First-principles data

* SbBN₂ (P6̄m2): LDA density of electronic states g(E) within roughly 0.2 eV on either side of the Fermi level 0.480 states/eV per atom, mean Fermi velocity ⟨vF⟩ 5.368 10⁵ m/s
* TiSi₃O₈ (P4̄): PBE volumetric mass density 2.047 g cm⁻³, nearest-neighbor distance averaged over all atoms 1.643 Å, a 5.232 Å, unit-cell edge length c 7.708 Å, average Ti-site bond length (4 nearest neighbors) 1.803 Å
* MgGeTi2O6 (R3): HSE06 calculated Eg (direct) 3.034 eV
* BaCaCr₂O₆ (barium calcium chromium oxide) (P4/mmm), -3% biaxial strain in the (001) plane: PBEsol (remark: not the ground state) a 3.713 Å, unit-cell edge length c 7.822 Å, volumetric mass density 5.810 g cm⁻³, nearest-neighbor distance averaged over all atoms 2.030 Å, shortest bond length from Ca to its first coordination sphere 2.625 Å, maximum distance from Ca to its first-shell neighbors 2.626 Å
* Ba2TiNbO6 (P4/mmm), on the lattice of Sr2TiNbO6: PBEsol nearest-neighbor distance averaged over all atoms 2.127 Å, average Ba-site bond length (12 nearest neighbors) 2.798 Å
* Pb2MgBr6 (P-3m1): PW91 me* 0.55 m_0
* BaSrPt₂As₂ (barium strontium platinum arsenide) (P3̄m1), -1% uniaxial strain along [11-20]: PET-OMAD-S (machine-learned potential) volume per atom 24 Å³ per atom
* Hf3VO8 (Amm2): PET-OMat-S (machine-learned potential) volume per atom 11 Å³ per atom
* SnS₂ (tin sulfide), freestanding sheet: HSE06 ionization potential (IP) 7.4 eV
* RbZrFeAs₂ (rubidium zirconium iron arsenide) (I4̄m2), spins alternating (110) planes: PBE calculated electronic band gap 0.0 eV
* MgSc2PbO6 (Imm2): PBEsol volume per atom 12 Å³ per atom
* Sc₄GaN₅ (scandium gallium nitride) (C2/m), +1% biaxial strain in the (100) plane: PBE a 10.46 Å, unit cell dimension b 3.198 Å, unit-cell edge length c 7.815 Å, volumetric mass density 4.660 g cm⁻³, nearest-neighbor distance averaged over all atoms 2.235 Å, shortest bond length from Ga to its first coordination sphere 2.227 Å
* SrMnO3 (Pm-3m): r2SCAN+rVV10 total magnetic moment per atom 0.0 Bohr magnetons per atom
* Sr₂Fe₂O₅ (strontium iron oxide) (Cc): PBE+U highest spin magnetic moment among all atomic sites 4.210 Bohr magnetons; vs lab value: Sr2Fe2O5 (Pnma): ordered moment 4.5 μB (for Fe, 77 K)
* Hf₃S₅Se, freestanding sheet: LDA reciprocal of the direction-averaged inverse hole effective mass 0.221 m_0
* Sn8S3Se5 (C2/m): r2SCAN enthalpy of formation -0.4 eV/atom
* Sc₃GaO₆ (scandium gallium oxide) (R3): PBEsol (remark: doubtful) reciprocal of the direction-averaged inverse hole effective mass 1.255 m_0
* rhombohedral Ba₂BiTaO₆, -3% biaxial strain in the (0001) plane: PBEsol calculated Eg (direct) 2.466 eV; vs lab value: Ba2BiTaO6 (R-3): band gap 3.2 eV (film, 40 nm, optical absorption)
* SnSi₅C₆ (Pm), +0.75% biaxial strain in the (001) plane: GFN1-xTB (tight binding) me* 0.43 m_0
* CoCl₂ (cobalt chloride), freestanding sheet: rVV10 EA 6.1 eV
* Tl₂TeCl₆ (Fm3̄m), -2% uniaxial strain along [001]: GLLB-SC me* 0.50 m_0
* Cd₂SSe, freestanding sheet: LDA (remark: doubtful) ionization potential (IP) 5.1 eV
* Cd₄SnSiO₈ (F4̄3m): MACE-MPA-0 (machine-learned potential) enthalpy of formation -1.6 eV/atom
* AgZn (R-3m): MACE-MPA-0 (machine-learned potential) Debye temperature derived from elastic moduli 219.8 K; vs lab value: AgZn (Pm-3m): Debye temperature 217.1 K (polycrystal, calorimetric, adiabatic calorimetry)